Computed values

## SrMgSi (space group P42/mmc, no. 131)
WC results
density of states within about 0.2 eV of the Fermi level: 0.244 states/eV per atom

## InGa3AlSb5 (space group R3m), +2% biaxial strain in the (0001) plane, other dimensions held
HISS results
calculated smallest direct gap: 0.644 eV
energy relative to the unstrained cell: 10.08 meV/atom
mean in-plane stress, positive in tension: 2.614 GPa

## alpha-Ta2C (space group P-3m1)
HISS results
volume: 14 Å³ per atom
lab value: volume 13.77 Å³/atom (293 K, diffraction)

## Be2SSe (space group I-42d), at 4 GPa
mBJ+SOC results
calculated band gap: 3.7 eV

## Mg2YZn3 (space group P4/mmm, no. 123)
r2SCAN meta-GGA results
Drude plasma energy (mean over directions): 5.354 eV
Drude plasma energy (in the basal plane): 5.608 eV
Drude plasma energy (along c): 4.808 eV
resistivity times mean free path, ρλ (mean over directions): 13.16 10⁻¹⁶ Ω m²
resistivity times mean free path, ρλ (in the basal plane): 12.22 10⁻¹⁶ Ω m²
resistivity times mean free path, ρλ (along c): 15.56 10⁻¹⁶ Ω m²

## Sr2MnO3 (space group Immm, no. 71), ε = +1% along [010], all other strain components zero
r2SCAN meta-GGA results
density of states within about 0.2 eV of the Fermi level: 0.101 states/eV per atom
spin polarisation near the Fermi level: 5.01 %
largest spin moment on one atom: 3.242 μB
energy relative to the unstrained cell: 0.984 meV/atom
uniaxial stress, positive in tension: 2.264 GPa

## La2GeMoO8 (space group I-4, no. 82)
LC-ωPBE results
volume: 14 Å³ per atom

## full-Heusler TiPd2Sn
RPA@r2SCAN results
formation energy: -0.7 eV per atom